DFT results

orthorhombic NbTi2O5 in Pmn2_1, no. 31 was studied in r²SCAN+U, where its ΔHf equals -3.0 eV per atom.
monoclinic Fe3ErN4 in P2_1, no. 4 was studied in r²SCAN, where its ΔHf equals -0.6 eV per atom.
Within r²SCAN+rVV10, SmBe2ScS5 in Pnma is found to have a ΔHf of -1.8 eV per atom.
Fr3SbTe4 in I-43m was studied in r²SCAN+rVV10, where its ΔHf equals -0.8 eV per atom.
Within r²SCAN, trigonal MoW2N5 in P3, no. 143 is found to have a ΔHf of -0.4 eV per atom.
Within r²SCAN+rVV10, Sn3Se7 in P-1 is found to have a ΔHf of -0.4 eV per atom.
Within r²SCAN, trigonal Tc9Sr7O27 in P-31m, no. 162 is found to have a ΔHf of -2.2 eV per atom.
Within r²SCAN+rVV10, Sc3AlTe6 in P-3m1 (no spin) is found to have a ΔHf of -1.2 eV per atom.
monoclinic In4Fe3MnO12 in P2_1/m, no. 11 was studied in r²SCAN+U+rVV10, where its ΔHf equals -1.9 eV per atom.
Within r²SCAN+rVV10, orthorhombic Pt3MoP5 in Pca2_1, no. 29 is found to have a ΔHf of -0.6 eV per atom.
orthorhombic Ir2Cr in Cmcm, no. 63 was studied in r²SCAN, where its ΔHf equals -0.2 eV per atom.
triclinic GaHoBr6 in P-1, no. 2 was studied in r²SCAN+rVV10, where its ΔHf equals -1.5 eV per atom.
orthorhombic MoSbO4 in Pna2_1, no. 33 was studied in r²SCAN+U, where its ΔHf equals -1.8 eV per atom.
cubic Ru2Mg2Cu3KO12 in Pn-3, no. 201 was studied in r²SCAN+U, where its ΔHf equals -1.4 eV per atom.
MnMoO4 in Pnma was studied in r²SCAN, where its ΔHf equals -2.1 eV per atom. Experiment gives MnMoO4 (C2/m) a formation enthalpy of -1190 kJ/mol (298 K, thermochemical tables).
monoclinic Sn2CoO2F3 in P2_1/c, no. 14 was studied in r²SCAN+U+rVV10, where its ΔHf equals -2.0 eV per atom.
Within r²SCAN, monoclinic InY2Li3F12 in C2/c, no. 15 is found to have a ΔHf of -3.7 eV per atom.
Within r²SCAN+rVV10, monoclinic TaAg2XeF11 in Cm, no. 8 is found to have a ΔHf of -2.0 eV per atom.
rhombohedral NbCrYO7 in R3m, no. 160 was studied in r²SCAN+rVV10, where its ΔHf equals -2.6 eV per atom.
rhombohedral V5La2Sb3 in R-3m, no. 166 was studied in r²SCAN+rVV10, where its ΔHf equals -0.7 eV per atom.
tetragonal Au2CoFe in I4/mmm, no. 139 was studied in r²SCAN, where its ΔHf equals 0.2 eV per atom.
Within r²SCAN, orthorhombic AlPtMn2 in Pnma, no. 62 is found to have a ΔHf of -0.6 eV per atom.
Within GGA-PBEsol, tetragonal CoNiKSe2 in I-4m2, no. 119 is found to have a ΔHf of -0.5 eV per atom.
Within r²SCAN, tetragonal Ga2N in I-42d, no. 122 is found to have a ΔHf of 0.0 eV per atom.